## Cd2SSe (Cm), Cm order with 56% unlike pairs
r2SCAN meta-GGA results
density ρ: 5.136 g/cm^3
mean NN distance: 2.576 Å
unit-cell edge length a: 15.70 Å
unit cell dimension b: 4.255 Å
cell parameter along the c axis: 10.11 Å
conventional unit cell angle β: 105.3 deg

## ordered CsSn2Cl2.5Br2.5 (Cm, No. 8)
DFT (PBE) results
smallest first-neighbour distance of cesium: 3.732 Å
longest Cs bond length in the first coordination shell: 3.963 Å

## L12 ScGa3 (Pm-3m), on the lattice of ScAl3
vdW-DF-C09 results
DOS within ~0.2 eV of EF: 0.455 states/eV per atom
average electron speed at the Fermi level: 6.037 10⁵ m/s

## Mg3Sc (Pm-3m, No. 221)
PBE+U results
elastic tensor component C44: 42.65 GPa
Hill-averaged Poisson ratio: 0.328

## HfSi (Cmcm)
DFT (PBE) results
mean atomic volume: 20.1 Å³/atom
observed: HfSi (Pnma): volume = 16.97 Å³/atom (diffraction)

## VMoSSe3 (P3m1, No. 156)
DFT (PBE) results
maximum local spin moment: 1.251 μB

## MnFe2B2O6 (Pnnm, No. 58)
PBE+U results
mean atomic volume: 10.4 Å³/atom

## MgGa2P2 (R-3m)
MACE-MPA-0 (machine-learned potential) results
G_VRH: 35.16 GPa
polycrystalline Young's modulus (Hill): 90.60 GPa
elastic tensor component C11: 127.4 GPa
elastic tensor component C12: 45.52 GPa
elastic tensor component C13: 40.43 GPa
elastic tensor component C33: 134.5 GPa

## TiTaRu2 (P4/mmm, No. 123), +2% strain along the [001] axis, no transverse cell relaxation
DFT (PBE) results
remark: without LO-TO splitting
highest-frequency Γ mode without LO–TO splitting: 261 cm^-1

## ordered W0.5Mo0.5S2 (P-6m2, No. 187), +2% (0001) biaxial strain, out-of-plane dimension fixed
DFT-LDA results
remark: without LO-TO splitting
highest-frequency Γ mode without LO–TO splitting: 463 cm^-1

## Pb3ZrTi2O9 (Cmmm, No. 65)
SevenNet-l3i5+D3(BJ) (machine-learned potential) results
mean atomic volume: 13.1 Å³/atom

## ordered YSc0.5Ga0.5N2 (R3m, No. 160), fixed Y2ScInN4 cell
DFT (PBE) results
theoretical bandgap energy: 0.70 eV

## B20 NiSi
DFT (PBEsol) results
DOS within ~0.2 eV of EF: 0.348 states/eV per atom

## ordered Ge0.375Si0.625 (Cmm2, No. 35), uniaxial strain ε = -1.6% along [010]
GW (G0W0 from PBEsol) results
theoretical lowest direct band-gap energy E_dir: 0.611 eV

## ordered PbZr0.5Ti0.5O3 (P4/mmm, No. 123), 5 GPa
MACE-MPA-0 (machine-learned potential) results
mean atomic volume: 13.3 Å³/atom

## HfZr2GeO8 (I-4), +1% biaxial strain in the (001) plane, other dimensions held
DFT (PBEsol) results
energy difference ΔE with respect to the unstrained lattice: 3.579 meV/atom
average of the two in-plane principal stresses (tension taken as positive): 5.615 GPa